r2SCAN run on TaAsO5 (C2/c) finished: volume = 13.6 Å³ per atom
HSE06@PBE run on alpha-germanium monosulfide, two-dimensional crystal, 1 ML finished: ionization potential = 5.29 eV [expt.: GeS (orthorhombic (GeS-type, Pnma)): ionisation energy 5.7 eV (photoemission)]
rSCAN run on HfSSe (P2_1/m), two-dimensional crystal, N = 3 layers finished: theoretical band gap = 1.09 eV
HSEsol run on HfPtSSe3 (Cm), two-dimensional crystal, 1 ML finished: theoretical band gap = 1.25 eV
SevenNet-0 (machine-learned potential) run on Hf2CSn MAX phase (P6_3/mmc), neutral Va_Hf center, 32-atom cell, μ_i = μ_i(pure element) finished: formation energy = 3.73 eV
PBE run on VTaC2 (P4/mmm), (110) surface, 10.9 Å film finished: density of states within about 0.2 eV of the Fermi level = 0.557 states/eV per atom
r2SCAN run on BaPbNb2O6 (Fm-3m), neutral Ba_i center, 30-atom cell, μ_i = μ_i(pure element) (remark: doubtful: it includes the strain energy of another functional's geometry) finished: formation energy = 7.49 eV
LDA run on ZrSn2Se6 (C2/m), two-dimensional crystal, 1 ML finished: theoretical smallest direct gap = 0.612 eV